First-principles data

| crystal | space group | system | functional | result | measured |
|---|---|---|---|---|---|
| ZnFeGa4O8 | F-43m | at 9 GPa | PBEsol | lattice parameter a 8.244 angstrom; crystal density 6.261 g/cm³; mean nearest-neighbour (NN) spacing 1.950 angstrom; mean distance d$_{avg}$ of the 4 nearest atoms from the Zn site 1.940 angstrom | - |
| GdPt$_2$AgZn$_2$ | Imm2, orthorhombic | -2.4% biaxial strain in the (001) plane | PBE | lattice parameter a 5.135 angstrom; lattice parameter b 5.432 angstrom; c-axis lattice parameter 7.404 angstrom; crystal density 12.64 g/cm³; mean nearest-neighbour (NN) spacing 2.717 angstrom; smallest first-neighbour distance of zinc 2.548 angstrom | - |
| NiAgCu$_4$Al$_2$ | R3m, rhombohedral | +0.8% uniaxial strain along [11-20] | PBEsol | lattice parameter a 4.120 angstrom; c-axis lattice parameter 20.34 angstrom; crystal density 7.853 g/cm³; mean nearest-neighbour (NN) spacing 2.479 angstrom; smallest first-neighbour distance of nickel 2.460 angstrom; distance from Ni to its farthest first-shell neighbor 2.952 angstrom | - |
| Ge3Sb4 | P31c | - | PBEsol | lattice parameter a 11.15 angstrom; c-axis lattice parameter 7.881 angstrom; crystal density 5.519 g/cm³; mean nearest-neighbour (NN) spacing 2.692 angstrom | - |
| Y$_3$Si$_6$N$_{11}$ | P4bm, tetragonal | at 1.5 GPa | PBE | lattice parameter a 9.926 angstrom; c-axis lattice parameter 4.870 angstrom; crystal density 4.079 g/cm³; mean nearest-neighbour (NN) spacing 1.818 angstrom; smallest first-neighbour distance of nitrogen 1.681 angstrom; distance from N to its farthest first-shell neighbor 1.760 angstrom | - |
| Pd$_2$Ni$_2$SiGe$_3$ | Pm, monoclinic | - | r2SCAN | lattice parameter a 5.486 angstrom; lattice parameter b 3.483 angstrom; c-axis lattice parameter 6.036 angstrom; crystal density 8.295 g/cm³; mean nearest-neighbour (NN) spacing 2.379 angstrom; cell angle beta (conventional cell) 90.30 degrees | - |
| Rb$_4$FeSbCl$_{12}$ | P4/mmm, tetragonal | -2% biaxial strain in the (001) plane | PBE | lattice parameter a 7.116 angstrom; c-axis lattice parameter 10.86 angstrom; crystal density 2.854 g/cm³; mean nearest-neighbour (NN) spacing 2.632 angstrom; smallest first-neighbour distance of chlorine 2.401 angstrom; distance from Cl to its farthest first-shell neighbor 2.441 angstrom | - |
| Ga$_3$AlO$_6$ | Cm, monoclinic | -1% uniaxial strain along [010] | PBEsol | lattice parameter a 12.21 angstrom; lattice parameter b 2.976 angstrom; c-axis lattice parameter 5.774 angstrom; crystal density 5.416 g/cm³; mean nearest-neighbour (NN) spacing 1.856 angstrom; smallest first-neighbour distance of gallium 1.833 angstrom | - |
| AlCu | P-6m2 | - | PBEsol | lattice parameter a 2.759 angstrom; c-axis lattice parameter 4.046 angstrom; crystal density 5.637 g/cm³; mean nearest-neighbour (NN) spacing 2.575 angstrom; smallest first-neighbour distance of aluminum 2.575 angstrom; distance from Al to its farthest first-shell neighbor 2.759 angstrom | AlCu (η, C2/m): density 5.31 g/cm³ |
| ScGe$_2$SbTe$_5$ | P3m1, trigonal | - | rev-vdW-DF2 | lattice parameter a 4.215 angstrom; c-axis lattice parameter 17.05 angstrom; crystal density 6.014 g/cm³; mean nearest-neighbour (NN) spacing 2.929 angstrom; smallest first-neighbour distance of antimony 2.973 angstrom; distance from Sb to its farthest first-shell neighbor 3.270 angstrom | - |
| SiGe | Pm, monoclinic | - | PBE | lattice parameter a 6.855 angstrom; lattice parameter b 3.962 angstrom; c-axis lattice parameter 12.99 angstrom; crystal density 3.790 g/cm³; mean nearest-neighbour (NN) spacing 2.408 angstrom; cell angle beta (conventional cell) 90.00 degrees | - |
| Lu$_4$Ti$_3$O$_{12}$ | R$\bar{3}$, rhombohedral | - | r2SCAN | lattice parameter a 5.381 angstrom; c-axis lattice parameter 25.31 angstrom; crystal density 8.128 g/cm³; mean nearest-neighbour (NN) spacing 1.994 angstrom; smallest first-neighbour distance of titanium 1.925 angstrom; distance from Ti to its farthest first-shell neighbor 2.015 angstrom | - |
| PdSeS | Pca2$_1$, orthorhombic | +1.5% biaxial strain in the (001) plane | rVV10 | lattice parameter a 7.704 angstrom; lattice parameter b 5.941 angstrom; c-axis lattice parameter 5.723 angstrom; crystal density 5.514 g/cm³; mean nearest-neighbour (NN) spacing 2.327 angstrom; smallest first-neighbour distance of palladium 2.388 angstrom | - |
| Sr₂HfRuO₆ | P4/mmm | - | PBE | lattice parameter a 4.059 angstrom; c-axis lattice parameter 8.108 angstrom; crystal density 6.846 g/cm³; mean nearest-neighbour (NN) spacing 2.174 angstrom | - |
| WMoS2Se2 | Pm | +3% biaxial strain in the (001) plane | r2SCAN+D3(BJ) | lattice parameter a 5.766 angstrom; lattice parameter b 3.331 angstrom; c-axis lattice parameter 12.60 angstrom; crystal density 6.885 g/cm³; mean nearest-neighbour (NN) spacing 2.464 angstrom; smallest first-neighbour distance of molybdenum 2.428 angstrom | - |
| Sn3Ge6Si | R3m | +1% biaxial strain in the (0001) plane | PBEsol | lattice parameter a 4.230 angstrom; c-axis lattice parameter 51.03 angstrom; crystal density 5.166 g/cm³; mean nearest-neighbour (NN) spacing 2.526 angstrom; smallest first-neighbour distance of silicon 2.405 angstrom; distance from Si to its farthest first-shell neighbor 2.592 angstrom | - |
| FePO3 | R3m | - | PBEsol | lattice parameter a 5.434 angstrom; c-axis lattice parameter 7.356 angstrom; crystal density 3.571 g/cm³; mean nearest-neighbour (NN) spacing 1.706 angstrom | - |
| As$_3$N$_5$ | Imm2, orthorhombic | -2.4% biaxial strain in the (100) plane | r2SCAN | lattice parameter a 2.847 angstrom; lattice parameter b 13.39 angstrom; c-axis lattice parameter 4.553 angstrom; crystal density 5.640 g/cm³; mean nearest-neighbour (NN) spacing 1.805 angstrom; smallest first-neighbour distance of arsenic 1.751 angstrom | - |
| wurtzite GaSb | P6$_3$mc, hexagonal | -1.5% uniaxial strain along [11-20] | PBEsol | lattice parameter a 4.308 angstrom; c-axis lattice parameter 7.117 angstrom; crystal density 5.618 g/cm³; mean nearest-neighbour (NN) spacing 2.632 angstrom; smallest first-neighbour distance of gallium 2.632 angstrom; distance from Ga to its farthest first-shell neighbor 2.653 angstrom | unstrained GaSb (cubic, F-43m): density 5.61 g/cm³ |
| BaPd$_2$As$_2$ | P4/mmm, tetragonal | - | PBEsol | lattice parameter a 4.331 angstrom; c-axis lattice parameter 5.601 angstrom; crystal density 7.902 g/cm³; mean nearest-neighbour (NN) spacing 2.721 angstrom | a = 4.344, c = 5.754 Å (CeMg2Si2-type, primitive tetragonal, powder XRD) |
| Cs$_2$SnI$_6$ double perovskite | - | -1% uniaxial strain along [111] | PBE | lattice parameter a 12.03 angstrom; crystal density 4.376 g/cm³; mean nearest-neighbour (NN) spacing 3.203 angstrom; smallest first-neighbour distance of tin 2.910 angstrom; distance from Sn to its farthest first-shell neighbor 2.910 angstrom; ⟨ε$_⊥$⟩ 0.249 % | unstrained Cs2SnI6 (cubic, Fm-3m): a = 11.628 Å (powder, 298 K, XRD Rietveld refinement) |
| SiC | R$\bar{3}$m, rhombohedral | - | PBE | lattice parameter a 3.097 angstrom; c-axis lattice parameter 16.03 angstrom; crystal density 3.001 g/cm³; mean nearest-neighbour (NN) spacing 1.761 angstrom | SiC (moissanite, P63mc): density 3.22 g/cm³ (synthetic) |
| ThCu$_2$Sn$_2$ | P4/nmm, tetragonal | - | r2SCAN | lattice parameter a 4.441 angstrom; c-axis lattice parameter 10.54 angstrom; crystal density 9.532 g/cm³; mean nearest-neighbour (NN) spacing 2.715 angstrom; smallest first-neighbour distance of thorium 3.354 angstrom; distance from Th to its farthest first-shell neighbor 3.531 angstrom | - |
| bulk Janus 3R-MoSSe | - | at 3 GPa | PBE+D3(BJ) | lattice parameter a 3.189 angstrom; c-axis lattice parameter 17.79 angstrom; crystal density 6.580 g/cm³; mean nearest-neighbour (NN) spacing 2.432 angstrom; smallest first-neighbour distance of selenium 2.514 angstrom; distance from Se to its farthest first-shell neighbor 2.514 angstrom | - |
| hexagonal Gd2O3 | P-3m1 | +1.6% uniaxial strain along [0001] | PBE | lattice parameter a 3.729 angstrom; c-axis lattice parameter 6.056 angstrom; crystal density 8.255 g/cm³; mean nearest-neighbour (NN) spacing 2.324 angstrom; smallest first-neighbour distance of gadolinium 2.247 angstrom; distance from Gd to its farthest first-shell neighbor 2.629 angstrom | unstrained Gd2O3 (cubic, Ia-3): density 7.41 g/cm³ |
| Fe$_2$PtPd | P4/mmm, tetragonal | spins alternating (001) planes | PBEsol | lattice parameter a 3.820 angstrom; c-axis lattice parameter 3.629 angstrom; crystal density 12.96 g/cm³; mean nearest-neighbour (NN) spacing 2.634 angstrom | - |
| Ti$_6$CN$_5$ | C2/m, monoclinic | +1.5% biaxial strain in the (100) plane | r2SCAN | lattice parameter a 5.182 angstrom; lattice parameter b 9.161 angstrom; c-axis lattice parameter 5.291 angstrom; crystal density 5.194 g/cm³; mean nearest-neighbour (NN) spacing 2.116 angstrom; smallest first-neighbour distance of nitrogen 2.129 angstrom | - |
| β-MoB | - | - | r2SCAN | lattice parameter a 3.150 angstrom; lattice parameter b 8.507 angstrom; c-axis lattice parameter 3.085 angstrom; crystal density 8.580 g/cm³; mean nearest-neighbour (NN) spacing 2.083 angstrom | a = 3.142, b = 8.496, c = 3.072 Å (on the paper's own axes), density 8.4 g/cm³ (β) |
| RuCs₂Cl₆ | Fm3̄m | - | PBEsol | lattice parameter a 10.09 angstrom; crystal density 3.749 g/cm³; mean nearest-neighbour (NN) spacing 2.601 angstrom; smallest first-neighbour distance of cesium 3.573 angstrom; distance from Cs to its farthest first-shell neighbor 3.573 angstrom | - |
| dolomite-type CaB$_2$SnO$_6$ | - | at 6 GPa | PBEsol | lattice parameter a 4.838 angstrom; c-axis lattice parameter 15.59 angstrom; crystal density 4.358 g/cm³; mean nearest-neighbour (NN) spacing 1.536 angstrom; smallest first-neighbour distance of oxygen 1.376 angstrom; distance from O to its farthest first-shell neighbor 1.376 angstrom | CaB2SnO6 (nordenskioldine, dolomite type, R-3) at ambient pressure: a = 4.857, c = 16.066 Å; CaB2SnO6 (nordenskiöldine, R-3) at ambient pressure: density 4.189 g/cm³ (X-ray density from cell) |
| SnBi$_2$Te$_4$ | I$\bar{4}$m2, tetragonal | at 2 GPa | PBE | lattice parameter a 6.229 angstrom; c-axis lattice parameter 12.33 angstrom; crystal density 7.270 g/cm³; mean nearest-neighbour (NN) spacing 3.093 angstrom; smallest first-neighbour distance of bismuth 3.093 angstrom; distance from Bi to its farthest first-shell neighbor 3.151 angstrom | SnBi2Te4 (trigonal, R-3m) at ambient pressure: density 7.49 g/cm³ (calculated from lattice parameters) |
| Cd$_5$HgS$_2$Se$_4$ | P3m1, trigonal | +0.8% biaxial strain in the (0001) plane | PBE | lattice parameter a 4.367 angstrom; c-axis lattice parameter 21.07 angstrom; crystal density 5.450 g/cm³; mean nearest-neighbour (NN) spacing 2.638 angstrom; smallest first-neighbour distance of mercury 2.638 angstrom; distance from Hg to its farthest first-shell neighbor 2.719 angstrom | - |